When Ta₂Zr in I4/mmm (uniaxially strained by +3% along [001], zero transverse strain) is calculated with PET-MAD-S 1.6 (machine-learned potential), the softest optical mode frequency at q = 0 (negative if unstable) is 120.9 cm^-1.
We ran DFT-LDA on Al₂CuNi in Cmmm and found that its softest optical mode frequency at q = 0 (negative if unstable) is 73.53 cm^-1.
We ran PET-OMat-S (machine-learned potential) on Br₂ClPSc₂ in Pmmm (+2% biaxial (010) strain at constant perpendicular cell length) and found that its energy relative to the unstrained structure is 9.258 meV/atom and its average in-plane stress (tensile positive) is 2.834 GPa.
When Li4Cl3Br in C2/m (-2.4% biaxial strain in the (010) plane) is calculated with GGA-PBE, the electron effective mass m* is 0.40 m0.
We ran GGA-PBE on MgZnSe2 in P3m1 (remark: without LO-TO splitting) and found that its maximum zone-center phonon frequency (no LO-TO splitting) is 309 cm^-1.
We ran GGA-PBEsol on O₆Pb₂ReW in Fm3̄m and found that its volume per atom is 13 Å³/atom.
When C₃Nb₂Ta in Cm is calculated with r²SCAN, the ΔEf is -0.3 eV atom⁻¹.
We ran PBEsol+D3(BJ) on LiGaO₂ (lithium gallium oxide) in P4/mmm and found that its electron effective mass m* is 0.16 m0.
When antifluorite potassium telluride (+0.5% equibiaxial strain in (110)) is calculated with GGA-PBE, the calculated E_gap is 2.1 eV.
We ran PBE+D3(BJ) on ReSSe in P63mc (at 3 GPa) and found that its volume change is -4.754 %.
When HfN₂V in P3̄m1 is calculated with revPBE, the magnetic moment is 0.3 μB/atom.
We ran MACE-MPA-0 (machine-learned potential) on NaInW₂O₈ (sodium indium tungstate) in P2 and found that its volume per atom is 13 Å³/atom. Measurements on NaInW2O8 (P2/c) find a volume of 12.27 Å³/atom (diffraction).